Calculated properties

compound & symmetry & case & experiment & functional & remark & atomic volume [Å³ per atom] \\
\hline
LiNCO & R$\bar{3}$ & - & - & rev-vdW-DF2 & - & 13.1 \\
TiTa$_{2}$HfO$_{8}$ & P2/m & 5 GPa & - & DFT (PBEsol) & - & 11.3 \\
GaNiMgO$_{4}$ & Imma & - & - & MACE-MPA-0 (machine-learned potential) & - & 10.3 \\
C$_{18}$H$_{10}$Cl$_{2}$O$_{2}$S$_{2}$ & P2$_{1}$/c & - & volume = 11.04 Å³/atom (130 K, diffraction) & rVV10 & - & 11.0 \\
ZnNi$_{2}$Sc & P4/mmm & - & - & r2SCAN+rVV10 & - & 13.4 \\
Sb2AsTe & C2/m & - & - & r2SCAN meta-GGA & - & 27.9 \\
BN & P$\bar{6}$m2 & - & BN (F-43m): volume = 5.91 Å³/atom (diffraction) & r2SCAN+rVV10 & - & 8.7 \\
Au2Cu7Sn3 & P3m1 & - & - & SevenNet-0 (machine-learned potential) & - & 16.6 \\
U2PN2 & I4/mmm & - & - & MACE-MPA-0 (machine-learned potential) & - & 16.1 \\
UIr2 & Fd-3m & - & volume = 17.64 Å³/atom (diffraction) & DFT (PBEsol) & - & 17.1 \\
NiCr & Pm$\bar{3}$m & - & - & r2SCAN meta-GGA & - & 12.3 \\
Ti3Te4 & R-3 & -2% biaxial strain in the (0001) plane & - & r2SCAN meta-GGA & - & 28.3 \\
IrSb & F$\bar{4}$3m & - & - & TM & - & 24.9 \\
Bi$_{4}$Se$_{3}$ & R$\bar{3}$m & - & volume = 30.08 Å³/atom (diffraction) & SevenNet-0 (machine-learned potential) & doubtful: it relaxed to a cell whose proportions differ from the given one's by over 8% & 32.4 \\
CsAgF3 & I4/mcm & - & volume = 17.94 Å³/atom (diffraction) & DFT (PBEsol) & - & 17.1 \\
Ba3SrMg2Si4O14 & Cm & +3% uniaxial strain along [010] & - & HSE06 hybrid DFT & - & 15.1 \\